Calculated properties

| Formula | Symmetry | System | expt. | Theory | Remark | Result |
|---|---|---|---|---|---|---|
| Ba1 Ir1 O4 Sr1 | I4mm | -3% biaxial strain in the (001) plane | - | r2SCAN+rVV10 | - | near-Fermi-level density of states (DOS, window half-width ≈ 0.2 eV) 0.488 states/eV per atom |
| Cu1 Ge2 O6 Zn3 | P4mm | on the lattice of CuGe2Sn3O6 | - | rSCAN | - | theoretical E_g 0.00 eV |
| Ca4Ni6WO16 | Fmm2 | - | - | PBE+U | - | enthalpy of formation -1.74 eV per atom |
| SiGe | R-3m | +1% uniaxial strain along [0001] | - | revPBE | - | electron effective mass 0.20 m_0 |
| Hg1 S1 Te1 Zn1 | P3m1 | - | - | PBE0 | - | theoretical E_g 1.23 eV |
| EuSiSb2 | P3m1 | - | - | SevenNet-l3i5 (machine-learned potential) | doubtful: it relaxed to a cell whose proportions differ from the given one's by over 8% | elastic stiffness coefficient c44 3.36 GPa; ν_VRH 0.395; longitudinal wave speed c_L in a polycrystal 2.675 km s⁻¹; shear sound speed (polycrystalline) 1.114 km s⁻¹; Debye temperature from elastic constants 115.2 K |
| C4 Ge1 Pb5 | R3m | at 1.5 GPa | - | PBE+D3(BJ) | - | near-Fermi-level density of states (DOS, window half-width ≈ 0.2 eV) 0.188 states/eV per atom |
| As1 Ga1 In1 P1 | R3m | +0.75% uniaxial strain along [0001] | - | PBEsol | - | volume 24.1 Å^3/atom |
| Ta2GeSi3 | Amm2 | on the lattice of W2GeSi3 | unstrained TaGe0.5Si1.5 (alloy): band gap = 0 eV (metallic, no gap) | LAK | - | theoretical E_g 0.00 eV |
| Li1 Pt3 | Pm-3m | - | - | PET-OMAD-S (machine-learned potential) | - | G_H 101.7 GPa; polycrystalline Young's modulus (Hill) 262.1 GPa; elastic stiffness coefficient c11 299.7 GPa; elastic stiffness coefficient c12 160.5 GPa; elastic stiffness coefficient c44 131.0 GPa; ν_VRH 0.289 |
| GeSi5N8 | I-4 | - | - | PW91 | - | electron effective mass 0.70 m_0 |
| Nb3Mo3CoAg | R3 | +0.75% biaxial strain in the (0001) plane | - | MACE-MPA-0 (machine-learned potential) | - | ΔE vs. the undeformed cell 1.182 meV/atom; ⟨σ_∥⟩ (tension positive) 1.555 GPa |
| S1 Se1 Zr1 | P3m1 | -2.4% uniaxial strain along [11-20] | - | GFN1-xTB (tight binding) | doubtful: it relaxed to a cell whose proportions differ from the given one's by over 8% | volume 22.8 Å^3/atom |
| HfSiO4 | I41md | at 10 GPa | HfSiO4 (I41/amd) at ambient pressure: volume = 10.73 Å³/atom (diffraction) | PET-OMAD-S+D3(BJ) (machine-learned potential) | - | volume 9.6 Å^3/atom |
| Ge1 O6 Si2 | C222 | -1% biaxial strain in the (100) plane | - | optB88-vdW | - | electron effective mass 0.55 m_0 |
| L12 Fe3Ni | - | at 3 GPa | - | AM05 | - | magnetic moment 1.44 μB per atom |
| WMo2 | P-3m1 | +3% uniaxial strain along [0001] | - | PBEsol | without LO-TO splitting | highest optical phonon frequency at Γ 242 cm^-1 |
| B2 titanium aluminide | Pm-3m | - | - | PBE | - | near-Fermi-level density of states (DOS, window half-width ≈ 0.2 eV) 1.188 states/eV per atom; mean Fermi speed 2.715 10⁵ m/s |
| Ir1 Mn6 N2 Ni1 | P4/mmm | at 5 GPa | - | PBEsol | - | volume 9.9 Å^3/atom |
| Al1 Ga1 Sb2 | R3m | +2.25% shear strain between [1-100] and [11-20] | - | PBE0@PBE | - | theoretical E_g 1.43 eV |
| zinc-blende silver chloride | - | - | AgCl (Fm-3m): static permittivity = 12.3 (at 2 MHz) | PBE | doubtful | static dielectric constant κ 7.5 |
| B2 N1 P1 | P-6m2 | at 1 GPa | - | LDA | - | volume 12.2 Å^3/atom |
| Ag1 Al1 N4 Si2 | I-4 | - | - | PET-OMAD-S+D3(BJ) (machine-learned potential) | - | volume 10.3 Å^3/atom |
| Nb1 S4 W1 | P-3m1 | - | - | vdW-DF-cx | doubtful | near-Fermi-level density of states (DOS, window half-width ≈ 0.4 eV) 0.352 states/eV per atom |
| F1 I1 Sr1 | P63/mmc | - | - | revPBE | without LO-TO splitting | highest optical phonon frequency at Γ 238 cm^-1 |
| tetragonal lead titanate | P4mm | +4.5% uniaxial strain along [110], other dimensions held | - | LDA | - | ΔE vs. the undeformed cell 21.56 meV/atom; applied uniaxial stress (σ > 0 for tension) 12.22 GPa |
| ScAlNb2O8 | C222 | +2.4% biaxial strain in the (010) plane | - | r2SCAN | - | lattice parameter a 5.600 Å; length of lattice vector b 9.559 Å; c 5.613 Å; calculated density 4.263 g/cm^3; mean nearest-neighbor separation 1.979 Å; minimum distance from Sc to its nearest neighbors 2.092 Å |
| Au2 Cu1 Sn3 | P63/mmc | -2.25% biaxial strain in the (0001) plane, other dimensions held | - | PBEsol | - | near-Fermi-level density of states (DOS, window half-width ≈ 0.4 eV) 0.327 states/eV per atom; ΔE vs. the undeformed cell 15.26 meV/atom; ⟨σ_∥⟩ (tension positive) -5.249 GPa |
| Ge1 O7 Sc2 Si1 | Cm | - | - | PBEsol | doubtful: it includes the strain energy of another functional's geometry | enthalpy of formation -2.92 eV per atom |
| rutile tin dioxide | P42/mnm | - | band gap = 3.6 eV (tetragonal) | GW (G0W0@PBE) | - | theoretical E_g 2.46 eV |
| As1 In3 P2 | Pmm2 | +2% biaxial strain in the (001) plane | - | PBEsol | - | volume 26.7 Å^3/atom |
| olivine-type Mg2SnS4 | - | +2.4% uniaxial strain along [010] | unstrained Mg2SnS4 (orthorhombic, Pnma): band gap = 2.05 eV (approximate) | HSE06@PBE | - | theoretical E_g^dir 3.055 eV |